QSGW run on ZnTa2O6 (P42/mnm) finished: lowest direct quasiparticle bandgap at the QSGW level = 5.92 eV [experiment: ZnTa2O6 (Pbcn): band gap 4.36 eV]
QSGW run on Ba₃Cd₂As₂S₂ (R3̄m) finished: lowest direct quasiparticle bandgap at the QSGW level = 1.81 eV
QSGW run on thortveitite-type indium disilicate finished: lowest direct quasiparticle bandgap at the QSGW level = 7.26 eV
QSGW run on La₄O₄Se₃ (Amm2) finished: lowest direct quasiparticle bandgap at the QSGW level = 3.24 eV [experiment: band gap 1.89 eV (diffuse reflectance)]
QSGW run on RuTeSe (P2₁3) finished: lowest direct quasiparticle bandgap at the QSGW level = 1.38 eV
QSGW run on Li₂HgSiO₄ (Pmn2₁) finished: lowest direct quasiparticle bandgap at the QSGW level = 5.77 eV
QSGW run on Cs₂MgSe₂ (Ibam) finished: lowest direct quasiparticle bandgap at the QSGW level = 5.39 eV
QSGW run on Ti4Sb2S11 (P3) finished: lowest direct quasiparticle bandgap at the QSGW level = 0.24 eV
QSGW run on CaWN₂ (P6₃/mmc) finished: lowest direct quasiparticle bandgap at the QSGW level = 1.89 eV
QSGW run on Bi₃Ga₂IrO₉ (P3̄) finished: lowest direct quasiparticle bandgap at the QSGW level = 2.96 eV
QSGW run on Hg2Zn2TeSe3 (C2) finished: lowest direct quasiparticle bandgap at the QSGW level = 1.30 eV
QSGW run on GaAlSb₂ (I4̄2d) finished: lowest direct quasiparticle bandgap at the QSGW level = 1.86 eV
QSGW run on HgP₂ (P6₃/mmc) finished: lowest direct quasiparticle bandgap at the QSGW level = 1.05 eV
QSGW run on CsGaS₂-mC16 (C2/c) finished: lowest direct quasiparticle bandgap at the QSGW level = 5.92 eV
QSGW run on CdIn₂GeN₄ (I4̄2m) finished: lowest direct quasiparticle bandgap at the QSGW level = 1.83 eV
QSGW run on CdBeSe₂ (I4̄2d) finished: lowest direct quasiparticle bandgap at the QSGW level = 3.68 eV
QSGW run on PbTiO₄ (Pca2₁) finished: lowest direct quasiparticle bandgap at the QSGW level = 3.45 eV
QSGW run on barium hydride (BaH₂) (Fm3̄m) finished: lowest direct quasiparticle bandgap at the QSGW level = 5.43 eV
QSGW run on Cs₂InBr₅ (P4/mmm) finished: lowest direct quasiparticle bandgap at the QSGW level = 5.16 eV